Computed values

With DFT (PBEsol), we obtain for Sn7Si in P-43m a density of states within about 0.2 eV of the Fermi energy of 0.059 states/eV per atom.
With PET-MAD-S 1.6 (machine-learned potential), we obtain for tetragonal AgAuSc in #123 an average volume per atom of 18.5 Å^3/atom.
Calculations on tetragonal HgCuAgGeSe₄ in #82 (biaxially strained by +0.5% in the (100) plane) with HISS yield a calculated minimum vertical band gap of 0.919 eV, a total energy per atom referenced to zero strain of 0.288 meV atom⁻¹ and a half-trace of the in-plane stress tensor (compression negative) of 0.361 GPa.
Calculations on cubic aluminum vanadate in #216 with PBEsol+U yield a B_0 of 99 GPa.
Calculations on Ba2BiSbO6 in C2/m (+2% uniaxial strain along [100]) with BLYP+D3 yield a total energy per atom referenced to zero strain of 2.815 meV atom⁻¹ and a uniaxial stress σ (positive in tension) of 2.617 GPa.
With DFT (r2SCAN), we obtain for Nb6InSn in Pm-3 (+2% uniaxial strain along [001]) a density of states within about 0.2 eV of the Fermi energy of 1.320 states/eV per atom, a total energy per atom referenced to zero strain of 1.614 meV atom⁻¹ and a uniaxial stress σ (positive in tension) of 2.197 GPa.
Calculations on YAgTe2 in P212121 with DFT (r2SCAN) yield a mass per unit volume of 6.243 g/cm³, a mean nearest-neighbour distance of 2.909 Å, a lattice parameter a of 4.584 Å, a b of 7.155 Å, a cell length c of 14.66 Å and an average Te-site bond length (5 nearest neighbors) of 3.005 Å. Experimentally, YAgTe2 (trigonal, CuScS2 type, P3m1) has a density of 6.6 g/cm³ (X-ray).
With HSE06+D3(BJ), we obtain for monoclinic GaIn₃Se₃S in #8 (at 6 GPa) a calculated VBM–CBM gap of 1.46 eV.
Calculations on Pb6S5 in C2/m (-1% biaxial strain in the (001) plane) with mBEEF yield a calculated VBM–CBM gap of 0.00 eV.
Calculations on orthorhombic CdZn₃La₆ in #38 with r2SCAN+SOC yield an average volume per atom of 29.5 Å^3/atom.
With HISS, we obtain for LaScPt2 in Amm2 a frequency of the lowest Γ-point optical mode (negative values denote imaginary frequencies) of 60.93 cm-1.
Calculations on tetragonal Nb₂W₂Ge₃Si₅ in #99 with vdW-DF3-opt1 yield a density of states within about 0.4 eV of the Fermi energy of 0.275 states/eV per atom.
With Stillinger-Weber (force field), we obtain for Cd2Zn2S3Se in Amm2 a B_0 of 69 GPa.
With hybrid DFT (HSE06), we obtain for monoclinic Sn₃HfO₈ in #6 a calculated minimum vertical band gap of 4.134 eV.
Calculations on hexagonal RhMo₂C in #194 with HSEsol+SOC yield a density of states within about 0.2 eV of the Fermi energy of 0.562 states/eV per atom.
Calculations on beta-tellurium trioxide (+0.8% [0001] uniaxial strain) with DD-PBE0 yield a calculated VBM–CBM gap of 3.12 eV. As measured, unstrained TeO3 (R-3c) has a band gap of 3.1 eV (reanalysis of a published diffuse reflectance spectrum).